First-principles data

compound  symmetry  system  theory  remark  conduction band minimum below the vacuum level [eV]  measured
BaCO3  R3m  (11-20) slab, 5.4-Å-thick slab  DFT (LDA)  -  1.54  -
In2Si2O7  C2/m  (110) surface, 5.1 Å film  HSE06@PBE  -  4.51  -
ordered Rb0.5Na0.5Cl0.5I0.5  P4mm  (110) slab, 12.9-Å-thick slab  HSE06@PBE  -  1.65  -
BiSb3Se2Te4  Cm  two-dimensional structure, 2L  PBE+D3(BJ)  -  4.42  -
ZnTe  F-43m  (110) surface, 13.1 Å film  DFT (LDA)  -  4.02  ZnTe (F-43m): electron affinity = 3.5 eV (300 K)
6H-ZnS  P63mc  (10-10) slab, 4.4-Å-thick slab  DFT (LDA)  -  4.30  ZnS (zincblende, F-43m): electron affinity = 3.9 eV
reidite (ZrSiO4)  I41/a  (001) surface, 5.2 Å film  DFT-PBEsol  -  3.24  -
Ge2SiP3  Cm  two-dimensional structure, 2L  RPBE+D3  -  3.98  -
ScGaN2  R-3m  (10-10) surface, 5.4 Å film  DFT-PBEsol  -  2.66  -
BiSbTe3  R-3m  two-dimensional structure, 2L  optB88-vdW  -  4.54  -
ordered InSe0.5S0.5  -  two-dimensional structure  RPBE  doubtful  4.26  -
ordered Cd0.4Zn0.6S0.6Se0.4  R3m  (11-20) slab, 8.0-Å-thick slab  DFT-HSE06  -  3.56  -
rocksalt LiCl  Fm-3m  (110) slab, 7.2-Å-thick slab  DFT-r2SCAN  -  1.25  -
ordered In0.5Ga0.5Se0.5Te0.5  -  two-dimensional structure  DFT-PBEsol  doubtful  4.50  -
indium telluride (InTe)  P63/mmc  two-dimensional structure, 3L  HSE06@PBE  -  4.01  -
magnesium indium titanium nitride (MgIn2TiN4)  P-6m2  (11-20) slab, 8.8-Å-thick slab  DFT-HSE06  -  3.63  -
orthorhombic GeSe  -  two-dimensional structure, layer count 1  DFT-PBE  -  3.35  GeSe (Pnma): electron affinity = 4.27 eV (ionisation energy less the band gap)
ordered W0.5Mo0.5Se1.5Te0.5  C2/m  two-dimensional structure, layer count 1  DFT-PBE  doubtful  3.84  -
GeSi2C2Sn  Cm  (010) surface, 6.9 Å film  PBEsol+D3  -  4.58  -
ZrOSe  P4/nmm  (100) slab, 9.1-Å-thick slab  DFT-PBEsol  -  4.16  -
ordered AlAs0.5Sb0.5  R3m  (11-20) slab, 8.5-Å-thick slab  HSE06@PBE  -  3.87  -
ordered InAs0.5Sb0.5  R3m  (11-20) slab, 4.5-Å-thick slab  DFT-PBEsol  -  3.71  -
zirconium tin sulfide (ZrSnS4)  -  two-dimensional structure  DFT (LDA)  -  6.49  -
SnGeSiN4  P21/m  (010) surface, 7.9 Å film  DFT-r2SCAN  -  5.39  -
ordered Hf0.5Zr0.5PI0.5Cl0.5  -  two-dimensional structure  DFT-PBE  -  4.45  -
1T-HfS2  P-3m1  sheet, 3 layers  DFT-r2SCAN  -  5.20  -
AlCl3  -  neutral aluminum-on-chlorine antisite in a sheet, supercell of 32 atoms  HSE06@PBE  doubtful  2.98  -
indium nitride (InN)  -  (10-10) slab, 15.3-Å-thick slab  DFT-HSE06  -  4.86  InN (P63mc): electron affinity = 5.8 eV (approximate)
matlockite-type BaHCl  -  (100) slab, 8.8-Å-thick slab  PBE+D3  -  1.28  -
B6C3SeS2  -  sheet  DFT-PBEsol  doubtful  3.69  -
ordered PbSe0.8Te0.2  C2/m  (110) slab, 8.2-Å-thick slab  DFT-PBE  -  3.66  -
In3PAs2  C2  (100) slab, 12.6-Å-thick slab  SCAN  -  4.08  -